rock-salt AgCl (Fm-3m, no. 225) | DFT-LDA | volume: 19.2 Å³ per atom; vs measured: volume = 21.33 Å³/atom (diffraction)